Computed values

| Compound | Space group | Case | Functional | Remark | Magnetic moment per atom [μB per atom] | lab value |
|---|---|---|---|---|---|---|
| TiVO4 | Cmmm | - | HSE06 | - | 0.17 | - |
| cubic Co4 Nb1 Ti1 | F-43m, No. 216 | - | PBEsol | doubtful | 0.21 | - |
| nickel (Ni) | - | - | PBEsol | - | 0.62 | saturation moment per atom = 0.606 μB (extrapolated to 0 K) |
| hexagonal As2 C1 Ca3 V1 | P-6m2, No. 187 | - | PBE | doubtful: the run may have ended in a false, metastable or unconverged electronic or spin state | 0.00 | - |
| orthorhombic Nb1 O4 V1 | Cmmm, No. 65 | - | LAK | - | 0.33 | - |
| monoclinic Cr2 Ge2 Sc1 | P2/c, No. 13 | - | PBE | - | 0.00 | - |
| orthorhombic Bi1 Cr1 O4 | Cmcm, No. 63 | - | PBE | - | 0.17 | - |
| rokühnite (H4FeO2Cl2) | - | +1.5% biaxial strain in the (010) plane, other dimensions held | PBEsol | - | 0.44 | unstrained H4FeO2Cl2 (C2/m): saturation moment per atom = 0.4722 μB (in a saturating field, 4 K, static-field magnetization) |
| monoclinic Cr2 Cu1 S2 Te2 | Cm, No. 8 | -2.25% biaxial strain in the (100) plane | LDA | - | 0.71 | - |
| hexagonal Ca1 Mn1 N2 | P6_3/mmc, No. 194 | spins alternating (0001) planes | PBEsol | - | 0.00 | - |
| monoclinic Se4 V3 | C2/m, No. 12 | +2% biaxial strain in the (001) plane, other dimensions held | PBEsol | - | 0.29 | - |
| Fe5Co3PtNi | Amm2 | +2% biaxial strain in the (001) plane | PBEsol | - | 1.84 | - |
| cubic H6 Li1 Sr1 Ti1 | F-43m, No. 216 | -3% uniaxial strain along [111] | AM05 | - | 0.11 | - |
| hexagonal Mn3 Sn2 V3 | P-6m2, No. 187 | -0.8% biaxial strain in the (0001) plane | PBEsol | - | 0.49 | - |
| hexagonal Al1 B2 Mn3 | P6_3/mmc, No. 194 | - | PBE | - | 0.88 | - |
| hexagonal ordered CoPdSi0.5Ge0.5 | P-6m2, No. 187 | - | PBEsol | not the ground state | 0.17 | - |
| LiReSbBi | I4/mmm | - | r2SCAN | - | 0.13 | - |
| Fe3Co4PtPd4 | Pmm2 | -0.75% biaxial strain in the (010) plane | PBEsol | - | 1.44 | - |
| A-type neodymium(III) oxide | - | - | HSE06 | - | 1.20 | - |
| orthorhombic Se5 V2 | Pbam, No. 55 | at 10 GPa | PBEsol | - | 0.19 | - |
| tetragonal Ca2 Fe1 O6 Sn1 | P4/mmm, No. 123 | - | LDA | - | 0.34 | - |
| cubic Co7 Ge6 Ta4 | Im-3m, No. 229 | - | LDA | - | 0.19 | - |
| rhombohedral Co1 Pd1 | R-3m, No. 166 | +0.75% uniaxial strain along [0001] | revTPSS | - | 1.09 | unstrained Co1 Pd1 (Fm-3m): saturation moment per atom = 1.16 μB (extrapolated to 0 K and infinite field, magnetic induction) |
| orthorhombic copper manganese arsenide (MnCuAs) | Pmm2, No. 25 | - | PBEsol | - | 0.95 | - |
| Ir2CoAl3 | C2/m | +2.4% uniaxial strain along [010] | PBEsol | - | 0.03 | - |
| spinel ZnCr2S4 | Fd-3m | - | r2SCAN | - | 0.86 | saturation moment per atom = 0.8571 μB (single crystal, in a saturating field, 1.5 K, pulsed-field magnetisation) |
| orthorhombic Cr1 Na1 O4 Rh1 | Imma, No. 74 | - | r2SCAN | - | 0.00 | - |
| trigonal Co2 Ga2 P4 Sc3 | P-3m1, No. 164 | - | PBE | - | 0.00 | - |
| WV3Se7Te | P3m1 | - | vdW-DF2 | - | 0.23 | - |
| orthorhombic Mn1 Ta1 | Cmmm, No. 65 | - | RPBE | - | 0.27 | - |
| zinc-blende manganese telluride | - | at 3 GPa | LDA | - | 2.09 | - |
| orthorhombic Ca1 Cr3 O7 | Pmmn, No. 59 | - | r2SCAN | - | 0.55 | - |